1. anatase TiO2 in I41/amd: PBEsol static permittivity 49; vs experiment: static permittivity = 31 (anatase, 298 K, at 1 MHz)
2. ZrSnS4, sheet, +1.6% uniaxial strain in its plane, at right angles to a shortest lattice vector: PBEsol energy relative to the unstrained cell 1.425 meV/atom, uniaxial stress, positive in tension 0.874 N/m
3. NbMoTe4, sheet: PBEsol work function 4.9 eV
4. ZrTi3Si8 in Amm2: PBEsol volume 15 Å³/atom
5. CoSi in F-43m: revPBE density of states within about 0.2 eV of the Fermi level 0.488 states/eV per atom, mean Fermi velocity 5.839 10⁵ m/s
6. VFeN2 in P-4m2: PET-OMat-S (machine-learned potential) volume 10 Å³/atom
7. Y2MnFeO6 in Fm-3m, lattice fixed to that of La2MnFeO6: PBE+U net moment 0.8 μB/atom
8. NaSbSeTe in R3m: PBEsol lowest optical phonon at the zone centre (negative if imaginary) 82.33 cm⁻¹
9. Sr2ScReO6 in Fm-3m, (001)-plane biaxial strain: +0.75%: PBEsol (remark: doubtful) net moment 0.1 μB/atom
10. SnSi5C6 in C2: GW (G0W0 from PBE) calculated smallest direct gap 2.263 eV
11. CsCl-type PdAl, (110)-plane biaxial strain: -1%: PBE volume 14 Å³/atom
12. ZrSnN2Cl2, nanosheet, under an in-plane biaxial strain of +1%: HSE06@PBE calculated band gap 2.6 eV
13. Mg3As2 in Pn-3m, (001) biaxial strain, ε_∥ = +2.4%, ε_⊥ = 0: PBE0 calculated band gap 1.8 eV; vs experiment: unstrained Mg3As2 (cubic, Ia-3): band gap = 2.6 eV
14. SrSbSe3 in R-3: PBE+D3 hole mass (harmonic mean over directions) 1.361 m_e
15. InSc3N4 in Cmmm: PET-OMAD-S (machine-learned potential) shear modulus (Hill average) 127.1 GPa, Young's modulus (Hill average) 313.8 GPa, Poisson's ratio (Hill average) 0.235, longitudinal speed of sound in a polycrystal 8.148 km/s, transverse speed of sound in a polycrystal 4.797 km/s, elastic Debye temperature 701.4 K
16. Se in P3121, (0001)-plane biaxial strain: +1.5%: PBEsol+D3(BJ) (remark: without LO-TO splitting) top optical phonon 202 cm-1; vs experiment: unstrained Se (trigonal, P3121): highest zone-centre phonon = 233 cm⁻¹ (vibrational spectroscopy)
17. RhCo7 in Fmmm: rev-vdW-DF2 (remark: doubtful: it includes the strain energy of another functional's geometry) energy of formation 0.0 eV/atom
18. TiMoCr2 in Fm-3m: PET-OMat-S (machine-learned potential) longitudinal speed of sound in a polycrystal 6.020 km/s, transverse speed of sound in a polycrystal 2.678 km/s, elastic Debye temperature 376.3 K
19. CsCl-type CoAl: PBEsol elastic constant C44 152.2 GPa, Poisson's ratio (Hill average) 0.246, longitudinal speed of sound in a polycrystal 7.453 km/s, transverse speed of sound in a polycrystal 4.325 km/s, elastic Debye temperature 637.8 K; vs experiment: Debye temperature = 630 K (calorimetric, adiabatic low-temperature calorimetry)
20. YAl3O6 in C2/m, (001)-plane biaxial strain: -0.75%: PBE lattice constant a 10.70 Å, lattice constant b 3.261 Å, lattice constant c 6.954 Å, density 3.818 g/cm³, mean distance to the nearest neighbour 1.840 Å, shortest distance from Y to its first shell of neighbours 2.225 Å
21. CaHfNi4Si4 in C2/m: PET-OMat-S (machine-learned potential) bulk modulus 141 GPa
22. SnSi3C2Ge2 in Cmm2, at 5 GPa: PBEsol volume 16 Å³/atom
23. InBP2 in P-3m1: revTPSS density of states within about 0.2 eV of the Fermi level 0.227 states/eV per atom
24. Cr5CuGe3 in P63/mcm: PBE largest spin moment on one atom 2.290 μB
25. PbBiSbTe4 in I-4m2: PBEsol volume 34 Å³/atom
26. TiMoN2 in C2/m: PET-MAD-S 1.6 (machine-learned potential) (remark: without LO-TO splitting) top optical phonon 555 cm-1
27. Sc2Al2C2Si in R3m: SevenNet-0 (machine-learned potential) energy of formation -0.1 eV/atom
28. SnGeO4 in Pmn21, (010)-plane biaxial strain: -1%: PBE hole mass (harmonic mean over directions) 1.876 m_e, energy relative to the unstrained cell 1.900 meV/atom, mean in-plane stress, positive in tension -2.626 GPa
29. WGeO4 in Pnna, +1% biaxial strain in the (010) plane: mBJ calculated band gap 1.6 eV
30. GaS, nanosheet, uniaxial ΔL/L_0 = -0.5% along the in-plane direction orthogonal to a shortest lattice vector: PBE electron affinity 3.9 eV
31. Cr3AgN in P-4m2: PBEsol density 7.815 g/cm³, mean distance to the nearest neighbour 2.094 Å, lattice constant a 3.874 Å, lattice constant c 3.935 Å, mean distance from the Cr site to its 2 nearest neighbours 1.949 Å
32. Lu2ScAlO6 in P4/mmm: MACE-MPA-0 (machine-learned potential) lowest optical phonon at the zone centre (negative if imaginary) -264.9 cm⁻¹